Simulation summary

crystal  symmetry  system  measured  theory  remark  refraction index  linear birefringence
CdCl2-type NiCl2  R-3m  on the r2SCAN+U+rVV10 structure  -  r2SCAN+U+rVV10 with independent particles and HSE06's gap, at long wavelengths  -  1.92  0.0693
alpha-tin monosulfide  Pnma, No. 62  -  SnS (Pnma): refractive index 3.6 (single crystal, doped, infrared reflectivity)  r2SCAN meta-GGA  of the electrons alone, at long wavelengths  3.33  0.211
cubic perovskite potassium magnesium fluoride  -  -  refractive index 1.392 (at 589 nm)  r2SCAN meta-GGA  of the electrons alone, at long wavelengths  1.42  0.000
NdAlO3  R-3c  -  -  DFT (PBEsol)  of the electrons alone, at long wavelengths  2.15  0.0313
h-yttrium indium oxide  -  -  -  PBE0  of the electrons alone, at long wavelengths  1.94  0.0259
cubic boron arsenide  F-43m, No. 216  -  refractive index 3.29 (zincblende, 298 K)  PBE+D3  of the electrons alone, at long wavelengths  3.12  0.000
B2 cesium iodide  -  structure from r2SCAN with the rVV10 vdW correction  refractive index 1.8 (298 K, Tl-activated)  r2SCAN meta-GGA  of the electrons alone, at long wavelengths  1.79  0.000
GdScO3  Pnma  -  GdScO3 (Pnma): refractive index 2.17 (film, ellipsometry at 400 nm)  RPBE  of the electrons alone, at long wavelengths  2.22  0.0620